Relaxed structures from a DFT study of Se on C's site in C (Fd-3m)

They can include metastable forms, forms that only their symmetry keeps from distorting, and reference structures, such as a clean host or a free molecule. Many lattices were held, and may come from another functional.

A supercell with the defect (63 C and 1 Se atoms, charge +1, net moment 1 μB), relaxed in r2SCAN:
64
Lattice="0 0 7.1222 0 -7.1222 0 7.1222 0 0" pbc="T T T"
C 4.008 -6.673 0.441
C 2.244 -4.877 0.447
C 0.447 -3.113 0.441
C 3.999 -3.122 0.444
C 5.748 -1.372 0.414
Se 0.357 -6.764 0.532
C 5.744 -4.838 0.454
C 2.282 -1.376 0.454
C 3.127 -5.786 1.338
C 1.334 -3.993 1.338
C 4.871 -3.978 1.334
C 3.143 -2.25 1.334
C 6.685 -2.222 1.325
C 4.898 -0.435 1.325
C 6.53 -5.581 1.48
C 1.539 -0.59 1.48
C 3.999 -4.888 2.231
C 2.233 -3.121 2.231
C 5.785 -3.1 2.226
C 4.02 -1.335 2.226
C 2.282 -6.686 2.266
C 5.748 -6.646 2.262
C 0.435 -4.838 2.266
C 0.474 -1.372 2.262
C 1.336 -5.784 3.123
C 4.869 -5.778 3.142
C 3.114 -4.006 3.118
C 6.676 -3.978 3.14
C 1.342 -2.252 3.142
C 4.901 -2.22 3.11
C 3.143 -0.444 3.14
C 6.685 -0.435 3.113
C 0.447 -6.673 4.003
C 3.999 -6.676 4.012
C 2.225 -4.895 4.007
C 5.779 -4.888 4.011
C 0.444 -3.122 4.012
C 4.006 -3.114 4.004
C 2.233 -1.341 4.011
C 5.785 -1.335 3.99
C 3.121 -5.789 4.889
C 6.673 -5.786 4.884
C 1.331 -3.999 4.89
C 4.893 -4.006 4.896
C 3.114 -2.228 4.897
C 6.676 -2.25 4.868
C 1.334 -0.448 4.884
C 4.871 -0.444 4.868
C 5.744 -6.686 5.728
C 0.435 -1.376 5.728
C 2.244 -6.679 5.767
C 0.441 -4.877 5.767
C 4.003 -4.895 5.785
C 2.225 -3.117 5.785
C 5.779 -3.121 5.778
C 3.999 -1.341 5.778
C 6.53 -0.59 6.472
C 1.419 -5.702 6.592
C 4.887 -5.784 6.674
C 3.121 -3.999 6.68
C 6.673 -3.993 6.677
C 4.869 -2.252 6.668
C 1.336 -2.233 6.674
C 3.127 -0.448 6.677

A supercell with the defect (215 C and 1 Se atoms, charge +1, net moment 1 μB), relaxed in r2SCAN:
216
Lattice="0 0 10.6834 0 -10.6834 0 10.6834 0 0" pbc="T T T"
C 4.019 -10.239 0.447
C 7.558 -10.234 0.44
C 5.786 -8.454 0.445
C 2.251 -8.435 0.449
C 0.444 -6.666 0.446
C 4.013 -6.67 0.446
C 7.549 -6.657 0.446
C 2.229 -4.897 0.445
C 5.785 -4.899 0.445
C 9.346 -4.893 0.443
C 0.45 -3.123 0.441
C 4.027 -3.135 0.446
C 7.553 -3.13 0.439
C 9.304 -1.375 0.408
C 5.79 -1.338 0.444
Se 0.361 -10.33 0.53
C 9.3 -8.395 0.454
C 2.292 -1.382 0.459
C 3.137 -9.35 1.343
C 6.672 -9.342 1.337
C 4.9 -7.563 1.338
C 1.334 -7.55 1.341
C 8.42 -7.528 1.34
C 3.12 -5.784 1.338
C 6.67 -5.777 1.336
C 10.235 -5.778 1.338
C 1.341 -4.01 1.337
C 4.906 -4.014 1.336
C 8.457 -4.004 1.332
C 3.157 -2.263 1.341
C 6.678 -2.227 1.333
C 10.251 -2.227 1.323
C 4.906 -0.448 1.339
C 8.451 -0.434 1.323
C 10.092 -9.147 1.482
C 1.557 -0.591 1.497
C 5.79 -10.237 2.228
C 4.015 -8.454 2.231
C 7.551 -8.445 2.233
C 2.23 -6.67 2.23
C 5.785 -6.671 2.229
C 9.339 -6.656 2.234
C 0.447 -4.893 2.228
C 4.012 -4.899 2.229
C 7.566 -4.89 2.227
C 2.239 -3.133 2.234
C 5.793 -3.118 2.227
C 9.352 -3.111 2.221
C 4.03 -1.345 2.237
C 7.57 -1.332 2.222
C 2.297 -10.248 2.28
C 9.306 -10.207 2.267
C 0.436 -8.395 2.274
C 0.482 -1.375 2.269
C 1.341 -9.344 3.134
C 4.903 -9.346 3.123
C 8.425 -9.334 3.149
C 3.119 -7.565 3.119
C 6.67 -7.559 3.121
C 1.337 -5.781 3.122
C 4.898 -5.786 3.119
C 8.453 -5.775 3.12
C 3.124 -4.014 3.122
C 6.68 -4.003 3.116
C 10.241 -4.004 3.117
C 4.909 -2.231 3.122
C 8.463 -2.22 3.111
C 6.679 -0.443 3.118
C 10.25 -0.434 3.122
C 10.234 -7.528 3.153
C 1.351 -2.258 3.151
C 3.161 -0.448 3.159
C 0.451 -10.234 4.016
C 4.029 -10.239 4.028
C 7.554 -10.233 4.02
C 2.231 -8.453 4.014
C 5.786 -8.453 4.011
C 9.341 -8.445 4.023
C 0.445 -6.657 4.025
C 4.008 -6.676 4.009
C 7.565 -6.671 4.009
C 2.23 -4.898 4.011
C 5.789 -4.895 4.007
C 9.347 -4.89 4.007
C 0.452 -3.13 4.02
C 4.013 -3.119 4.01
C 7.571 -3.113 4.003
C 2.241 -1.343 4.025
C 5.793 -1.337 4.009
C 9.352 -1.332 4.003
C 3.122 -9.347 4.903
C 6.67 -9.345 4.904
C 10.237 -9.342 4.901
C 1.337 -7.561 4.903
C 4.896 -7.565 4.899
C 8.452 -7.559 4.904
C 3.118 -5.787 4.899
C 6.676 -5.784 4.898
C 10.238 -5.777 4.904
C 1.338 -4.014 4.904
C 4.899 -4.007 4.898
C 8.458 -4.003 4.893
C 3.125 -2.231 4.905
C 6.68 -2.226 4.894
C 10.241 -2.227 4.895
C 1.342 -0.446 4.902
C 4.907 -0.445 4.906
C 8.456 -0.443 4.895
C 2.23 -10.238 5.788
C 5.785 -10.238 5.788
C 9.345 -10.237 5.783
C 0.445 -8.454 5.788
C 4.008 -8.456 5.79
C 7.563 -8.453 5.788
C 2.228 -6.676 5.79
C 5.786 -6.675 5.788
C 9.345 -6.671 5.789
C 0.446 -4.899 5.789
C 4.008 -4.897 5.788
C 7.566 -4.895 5.785
C 2.23 -3.121 5.789
C 5.788 -3.117 5.785
C 9.347 -3.118 5.78
C 0.447 -1.338 5.784
C 4.012 -1.339 5.79
C 7.565 -1.337 5.78
C 1.337 -9.346 6.673
C 4.898 -9.347 6.676
C 8.451 -9.346 6.67
C 3.118 -7.565 6.677
C 6.674 -7.565 6.678
C 10.236 -7.563 6.674
C 1.335 -5.785 6.676
C 4.896 -5.787 6.677
C 8.455 -5.786 6.676
C 3.118 -4.009 6.679
C 6.676 -4.007 6.674
C 10.238 -4.014 6.667
C 1.337 -2.232 6.671
C 4.897 -2.228 6.676
C 8.452 -2.231 6.665
C 3.12 -0.447 6.675
C 6.668 -0.445 6.666
C 10.234 -0.448 6.667
C 7.546 -10.239 7.544
C 0.444 -3.135 7.547
C 9.337 -1.345 7.544
C 0.443 -10.239 7.555
C 4.014 -10.24 7.56
C 2.227 -8.456 7.562
C 5.784 -8.456 7.566
C 9.343 -8.454 7.559
C 0.444 -6.67 7.56
C 4.006 -6.677 7.567
C 7.564 -6.676 7.566
C 2.228 -4.899 7.567
C 5.786 -4.897 7.565
C 9.345 -4.899 7.562
C 4.007 -3.119 7.566
C 7.564 -3.119 7.561
C 2.229 -1.34 7.56
C 5.784 -1.339 7.561
C 3.132 -9.349 8.442
C 10.231 -9.35 8.437
C 1.334 -7.553 8.443
C 8.452 -4.014 8.449
C 10.233 -2.263 8.416
C 6.669 -2.231 8.449
C 1.333 -0.45 8.438
C 8.415 -0.448 8.413
C 6.67 -9.347 8.451
C 4.897 -7.565 8.456
C 8.455 -7.565 8.455
C 3.117 -5.786 8.457
C 6.674 -5.787 8.456
C 10.236 -5.784 8.454
C 1.336 -4.011 8.453
C 4.895 -4.009 8.456
C 3.118 -2.228 8.456
C 4.899 -0.447 8.453
C 2.251 -10.243 9.323
C 5.786 -10.238 9.344
C 9.294 -10.248 9.277
C 4.012 -8.456 9.346
C 7.56 -8.453 9.343
C 0.441 -8.435 9.323
C 2.227 -6.672 9.347
C 5.784 -6.676 9.346
C 9.343 -6.67 9.344
C 0.445 -4.897 9.344
C 4.007 -4.899 9.346
C 7.563 -4.898 9.343
C 2.229 -3.12 9.344
C 5.785 -3.121 9.343
C 9.34 -3.133 9.334
C 0.432 -1.382 9.281
C 4.014 -1.34 9.344
C 7.549 -1.343 9.333
C 10.077 -0.591 10.017
C 1.424 -9.263 10.149
C 4.901 -9.346 10.237
C 8.44 -9.344 10.233
C 3.131 -7.553 10.24
C 6.671 -7.561 10.237
C 10.233 -7.55 10.24
C 1.336 -5.783 10.237
C 4.897 -5.785 10.238
C 8.452 -5.781 10.237
C 3.121 -4.011 10.238
C 6.669 -4.014 10.236
C 10.236 -4.01 10.233
C 8.423 -2.258 10.223
C 1.337 -2.237 10.237
C 4.902 -2.232 10.237
C 3.136 -0.45 10.241
C 6.672 -0.446 10.232

A supercell with the defect (63 C and 1 Se atoms, charge +1, net moment 1 μB), relaxed in HSE06 with r2SCAN's correction to the forces for the k-mesh:
64
Lattice="0 0 7.0868 0 -7.0868 0 7.0868 0 0" pbc="T T T"
C 3.99 -6.641 0.438
C 2.235 -4.853 0.444
C 5.719 -4.816 0.448
C 0.448 -3.098 0.438
C 3.982 -3.107 0.44
C 2.273 -1.369 0.449
C 5.723 -1.365 0.411
Se 0.358 -6.734 0.528
C 3.113 -5.756 1.332
C 1.329 -3.973 1.332
C 4.849 -3.957 1.329
C 3.128 -2.237 1.329
C 6.654 -2.21 1.319
C 4.875 -0.432 1.319
C 6.501 -5.558 1.472
C 1.532 -0.584 1.476
C 5.723 -6.615 2.25
C 3.983 -4.864 2.219
C 2.224 -3.106 2.219
C 5.76 -3.086 2.213
C 0.475 -1.365 2.25
C 4.003 -1.329 2.213
C 2.275 -6.65 2.256
C 0.438 -4.816 2.254
C 1.331 -5.754 3.108
C 4.846 -5.748 3.127
C 3.1 -3.985 3.103
C 6.644 -3.957 3.124
C 1.337 -2.239 3.127
C 4.877 -2.208 3.095
C 3.129 -0.441 3.125
C 6.654 -0.432 3.098
C 0.448 -6.641 3.982
C 3.982 -6.643 3.991
C 2.218 -4.871 3.987
C 5.754 -4.864 3.989
C 0.445 -3.107 3.991
C 3.99 -3.099 3.983
C 2.225 -1.335 3.99
C 5.759 -1.329 3.97
C 6.644 -2.237 4.844
C 4.847 -0.441 4.844
C 3.107 -5.759 4.866
C 6.641 -5.756 4.86
C 1.326 -3.978 4.866
C 4.87 -3.985 4.872
C 3.1 -2.216 4.873
C 1.329 -0.444 4.86
C 5.717 -6.65 5.698
C 2.236 -6.646 5.737
C 0.442 -4.853 5.737
C 5.754 -3.106 5.748
C 0.437 -1.369 5.699
C 3.983 -1.335 5.748
C 3.986 -4.871 5.755
C 2.217 -3.102 5.756
C 6.497 -0.584 6.44
C 4.864 -5.754 6.641
C 1.414 -5.672 6.559
C 3.106 -3.978 6.647
C 6.641 -3.973 6.644
C 1.33 -2.219 6.642
C 4.846 -2.239 6.636
C 3.112 -0.444 6.644

A supercell with the defect (63 C and 1 Se atoms, charge +1, net moment 1 μB), relaxed in PBEsol with r2SCAN's correction to the forces for the k-mesh:
64
Lattice="0 0 7.1099 0 -7.1099 0 7.1099 0 0" pbc="T T T"
Se 0.519 -6.723 0.37
C 3.997 -6.664 0.449
C 5.753 -4.861 0.441
C 2.267 -4.825 0.435
C 0.442 -3.112 0.447
C 4.006 -3.116 0.446
C 5.723 -1.382 0.443
C 2.257 -1.373 0.465
C 3.112 -5.775 1.335
C 1.335 -3.985 1.336
C 4.875 -3.99 1.333
C 3.134 -2.246 1.343
C 6.657 -2.238 1.342
C 4.878 -0.446 1.335
C 6.568 -5.664 1.431
C 1.465 -0.615 1.52
C 5.756 -6.666 2.242
C 0.447 -4.861 2.246
C 3.997 -4.888 2.223
C 2.228 -3.115 2.23
C 5.772 -3.117 2.227
C 4.003 -1.339 2.229
C 2.252 -6.679 2.27
C 0.446 -1.382 2.276
C 1.33 -5.777 3.12
C 4.877 -5.776 3.122
C 3.11 -3.998 3.111
C 6.666 -3.99 3.124
C 1.33 -2.245 3.138
C 4.886 -2.223 3.113
C 3.127 -0.444 3.136
C 6.663 -0.446 3.121
C 0.44 -6.664 4.002
C 4.005 -6.663 3.994
C 2.227 -4.88 3.991
C 5.775 -4.888 4.002
C 0.443 -3.116 3.993
C 3.998 -3.11 4.001
C 2.221 -1.333 4.014
C 5.769 -1.339 3.995
C 3.134 -5.764 4.864
C 6.664 -5.775 4.887
C 1.331 -3.968 4.861
C 4.888 -3.998 4.889
C 3.104 -2.215 4.894
C 6.656 -2.246 4.865
C 1.322 -0.433 4.896
C 4.863 -0.444 4.871
C 5.729 -6.679 5.747
C 2.256 -6.635 5.742
C 0.454 -4.825 5.732
C 0.423 -1.373 5.741
C 4.007 -4.88 5.772
C 2.225 -3.099 5.773
C 5.768 -3.115 5.771
C 3.985 -1.333 5.778
C 1.497 -5.542 6.502
C 6.479 -0.615 6.533
C 4.879 -5.777 6.668
C 3.137 -3.968 6.668
C 6.663 -3.985 6.663
C 1.327 -2.225 6.671
C 4.861 -2.245 6.669
C 3.103 -0.433 6.676
